Relaxed structures from a DFT study of Re on Ga's site in GaSb (F-43m)

They can include metastable forms and reference structures, such as a clean host or a free molecule. Learned potentials proposed many of the starting structures, and made any amorphous part.

A periodic cell (Ga26ReSb27, charge -2, net moment 2 μB), relaxed in DD-RSH-CAM with forces of up to 0.14 eV/Å left:
54
Lattice="9.157 0 -9.157 0 9.157 -9.157 9.157 9.157 0" pbc="T T T"
Ga 12.198 12.202 -18.264
Ga 15.299 15.265 -18.271
Sb 16.937 16.815 -16.927
Sb 10.665 10.655 -16.792
Sb 13.731 13.748 -16.783
Ga 12.198 9.189 -15.27
Ga 9.202 12.21 -15.266
Ga 18.28 15.262 -15.292
Ga 15.347 18.262 -15.344
Ga 15.248 12.212 -15.249
Ga 12.238 15.276 -15.236
Sb 10.681 7.618 -13.76
Sb 7.633 10.685 -13.761
Sb 13.737 10.673 -13.734
Sb 10.693 13.748 -13.739
Sb 16.778 13.754 -13.733
Sb 13.734 16.878 -13.735
Ga 12.206 6.112 -12.2
Ga 9.159 9.15 -12.228
Ga 15.276 9.186 -12.197
Ga 6.104 12.183 -12.205
Ga 12.224 12.212 -12.22
Ga 18.266 12.212 -12.206
Ga 9.197 15.26 -12.177
Ga 15.234 15.28 -12.233
Ga 12.121 18.262 -12.127
Sb 10.688 4.562 -10.688
Sb 7.628 7.627 -10.685
Sb 13.766 7.619 -10.677
Sb 4.547 10.682 -10.679
Sb 10.689 10.679 -10.688
Sb 16.809 10.653 -10.675
Sb 7.621 13.734 -10.692
Sb 13.737 13.753 -10.685
Sb 10.531 16.816 -10.542
Re 9.156 0.1 -9.155
Ga 9.157 6.085 -9.156
Ga 6.085 9.15 -9.155
Ga 12.23 9.148 -9.157
Ga 9.159 12.215 -9.155
Ga 15.272 12.204 -9.208
Ga 12.171 15.268 -9.193
Sb 7.623 4.563 -7.627
Sb 4.551 7.62 -7.633
Sb 10.685 7.626 -7.627
Sb 7.626 10.679 -7.625
Sb 13.766 10.682 -7.637
Sb 10.696 13.732 -7.618
Ga 6.111 6.112 -6.109
Ga 9.156 9.149 -6.084
Ga 12.215 12.182 -6.104
Sb 4.579 4.574 -4.576
Sb 7.635 7.617 -4.55
Sb 10.678 10.687 -4.552

A periodic cell (Ga26ReSb27, charge -2), relaxed in DD-RSH-CAM with forces of up to 0.16 eV/Å left:
54
Lattice="9.157 0 -9.157 0 9.157 -9.157 9.157 9.157 0" pbc="T T T"
Ga 12.208 12.184 -18.267
Ga 15.322 15.299 -18.268
Sb 16.956 16.943 -16.982
Sb 13.744 13.758 -16.796
Sb 10.782 10.603 -16.667
Ga 9.195 12.192 -15.251
Ga 15.256 12.225 -15.258
Ga 18.26 15.305 -15.334
Ga 15.329 18.257 -15.331
Ga 12.228 15.265 -15.246
Sb 7.619 10.679 -13.755
Sb 10.671 7.596 -13.742
Sb 13.728 10.704 -13.741
Sb 10.684 13.758 -13.725
Sb 16.797 13.756 -13.742
Sb 13.736 16.835 -13.735
Ga 12.192 6.083 -12.188
Ga 9.16 9.158 -12.226
Ga 6.098 12.185 -12.208
Ga 12.216 12.225 -12.21
Ga 18.255 12.162 -12.196
Ga 9.203 15.294 -12.157
Ga 15.243 15.264 -12.223
Ga 12.136 18.257 -12.145
Sb 10.663 4.53 -10.673
Sb 7.628 7.634 -10.685
Sb 13.749 7.606 -10.683
Sb 16.748 10.511 -10.739
Sb 4.551 10.677 -10.69
Sb 10.687 10.682 -10.684
Sb 7.614 13.739 -10.701
Sb 13.73 13.755 -10.664
Sb 10.481 16.941 -10.525
Ga 9.158 6.094 -9.155
Ga 6.086 9.157 -9.154
Ga 12.233 9.156 -9.158
Ga 9.157 12.226 -9.156
Ga 15.284 12.154 -9.221
Ga 12.129 15.309 -9.21
Re 9.195 0.265 -9.122
Sb 7.638 4.531 -7.652
Sb 4.567 7.598 -7.644
Sb 10.685 7.636 -7.628
Sb 7.628 10.682 -7.628
Sb 13.76 10.684 -7.623
Sb 10.699 13.738 -7.613
Ga 6.121 6.083 -6.125
Ga 9.155 9.157 -6.081
Ga 12.217 12.19 -6.102
Ga 3.122 9.101 -6.031
Sb 4.579 4.578 -4.577
Sb 7.629 7.604 -4.568
Sb 10.693 10.687 -4.559
Ga 6.037 9.131 -3.123

A periodic cell (Ga26ReSb27, charge +1, net moment 3 μB), relaxed in DD-RSH-CAM:
54
Lattice="9.157 0 -9.157 0 9.157 -9.157 9.157 9.157 0" pbc="T T T"
Sb 10.706 10.591 -16.76
Sb 13.726 13.732 -16.796
Sb 16.772 16.815 -16.805
Ga 9.155 12.192 -15.262
Sb 10.686 7.626 -13.727
Sb 7.639 10.684 -13.72
Sb 13.725 10.724 -13.744
Sb 10.677 13.733 -13.743
Sb 16.781 13.73 -13.74
Sb 13.728 16.781 -13.743
Ga 9.153 9.139 -12.204
Ga 12.188 12.211 -12.202
Ga 15.258 15.256 -12.21
Sb 10.667 4.545 -10.68
Sb 7.627 7.616 -10.685
Sb 13.705 7.622 -10.704
Sb 16.746 10.57 -10.727
Sb 4.594 10.684 -10.676
Sb 10.668 10.681 -10.689
Sb 7.628 13.739 -10.688
Sb 13.731 13.727 -10.685
Sb 10.667 16.815 -10.696
Ga 9.147 6.081 -9.166
Ga 6.108 9.139 -9.16
Ga 12.183 9.137 -9.173
Re 18.307 9.168 -9.163
Ga 3.048 12.189 -9.163
Ga 9.145 12.203 -9.167
Ga 15.258 12.183 -9.151
Ga 3.05 6.116 -9.136
Sb 13.699 10.676 -7.654
Sb 7.635 4.546 -7.644
Sb 4.588 7.625 -7.626
Sb 10.667 7.613 -7.645
Sb 7.623 10.681 -7.645
Sb 10.664 13.738 -7.647
Ga 6.08 0.066 -6.093
Ga 0.015 6.116 -6.103
Ga 6.103 6.071 -6.12
Ga 12.198 6.101 -6.117
Ga 3.1 9.134 -6.056
Ga 9.139 9.138 -6.129
Ga 6.109 12.211 -6.125
Ga 12.192 12.218 -6.119
Sb 4.566 4.565 -4.589
Sb 7.61 7.623 -4.605
Sb 10.658 10.676 -4.612
Ga 3.064 0.065 -3.076
Ga 6.101 3.061 -3.057
Ga 3.033 6.071 -3.055
Ga 9.129 6.11 -3.074
Ga 6.033 9.126 -3.123
Ga 9.156 12.185 -3.059
Ga 6.084 6.11 -0.033

A periodic cell (Ga26ReSb27), relaxed in r2SCAN+rVV10:
54
Lattice="9.157 0 -9.157 0 9.157 -9.157 9.157 9.157 0" pbc="T T T"
Sb 10.629 10.633 -16.842
Sb 13.727 13.723 -16.788
Sb 16.817 16.807 -16.819
Ga 12.209 9.172 -15.264
Sb 10.69 7.637 -13.737
Sb 7.633 10.686 -13.731
Sb 13.736 10.711 -13.736
Sb 10.684 13.726 -13.744
Sb 16.79 13.725 -13.729
Sb 13.736 16.796 -13.736
Ga 6.108 6.104 -12.208
Ga 9.159 9.153 -12.21
Ga 15.264 9.173 -12.207
Ga 12.203 12.21 -12.203
Sb 10.688 4.587 -10.688
Sb 7.633 7.631 -10.683
Sb 13.737 7.636 -10.689
Sb 4.586 10.685 -10.683
Sb 10.682 10.681 -10.681
Sb 7.633 13.736 -10.682
Sb 13.743 13.726 -10.683
Sb 10.654 16.808 -10.655
Sb 16.843 10.635 -10.629
Ga 9.158 6.102 -9.157
Ga 6.106 9.152 -9.156
Ga 12.211 9.152 -9.157
Ga 9.158 12.208 -9.157
Re 9.156 18.267 -9.159
Ga 6.113 3.049 -9.144
Ga 3.057 6.105 -9.147
Sb 7.628 4.587 -7.627
Sb 4.579 7.637 -7.625
Sb 10.682 7.631 -7.633
Sb 7.633 10.681 -7.634
Sb 13.731 10.684 -7.633
Sb 10.682 13.735 -7.633
Ga 6.11 0.014 -6.108
Ga 9.149 3.047 -6.113
Ga 3.053 3.057 -6.105
Ga 0.009 6.104 -6.099
Ga 6.103 6.109 -6.099
Ga 12.21 6.104 -6.106
Ga 9.157 9.152 -6.104
Ga 6.114 12.209 -6.11
Sb 4.579 4.579 -4.58
Sb 7.625 7.637 -4.577
Sb 10.683 10.684 -4.585
Ga 6.107 3.058 -3.052
Ga 3.059 6.109 -3.056
Ga 9.153 6.102 -3.058
Ga 3.051 0.013 -3.049
Ga 0.014 3.047 -3.044
Ga 3.046 3.045 -0.012
Ga 6.1 6.101 -0.007

A periodic cell (Ga26ReSb27, charge -1, atomic moments summing to 0.7 μB), relaxed in r2SCAN+rVV10 with forces of up to 0.16 eV/Å left:
54
Lattice="9.157 0 -9.157 0 9.157 -9.157 9.157 9.157 0" pbc="T T T"
Ga 12.207 12.186 -18.286
Ga 15.272 15.273 -18.296
Sb 16.856 16.843 -16.873
Sb 10.694 10.618 -16.758
Sb 13.731 13.739 -16.783
Ga 9.171 12.189 -15.251
Ga 15.257 12.211 -15.257
Ga 18.291 15.277 -15.279
Ga 15.279 18.295 -15.282
Ga 12.209 15.254 -15.25
Sb 10.68 7.616 -13.73
Sb 7.619 10.679 -13.732
Sb 13.73 10.694 -13.734
Sb 10.678 13.737 -13.729
Sb 16.782 13.739 -13.732
Sb 13.732 16.799 -13.733
Ga 12.192 6.083 -12.193
Ga 9.153 9.151 -12.21
Ga 6.1 12.204 -12.201
Ga 12.205 12.21 -12.205
Ga 18.287 12.181 -12.206
Ga 9.169 15.274 -12.191
Ga 15.247 15.253 -12.208
Ga 12.179 18.292 -12.183
Sb 10.668 4.544 -10.671
Sb 7.625 7.623 -10.681
Sb 13.727 7.618 -10.685
Sb 16.781 10.587 -10.689
Sb 4.568 10.677 -10.684
Sb 10.677 10.681 -10.679
Sb 7.619 13.74 -10.687
Sb 13.729 13.733 -10.673
Sb 10.581 16.85 -10.602
Ga 9.15 6.089 -9.15
Ga 6.096 9.152 -9.154
Ga 12.209 9.15 -9.154
Ga 9.151 12.218 -9.155
Ga 15.261 12.176 -9.173
Ga 12.179 15.281 -9.17
Re 9.159 0.081 -9.138
Sb 7.629 4.547 -7.634
Sb 4.576 7.618 -7.628
Sb 10.678 7.624 -7.627
Sb 7.626 10.681 -7.629
Sb 13.73 10.678 -7.622
Sb 10.682 13.739 -7.624
Ga 6.108 6.087 -6.109
Ga 3.078 9.141 -6.069
Ga 9.153 9.152 -6.095
Ga 12.202 12.208 -6.104
Sb 4.572 4.574 -4.575
Sb 7.622 7.62 -4.578
Sb 10.685 10.68 -4.575
Ga 6.069 9.147 -3.08
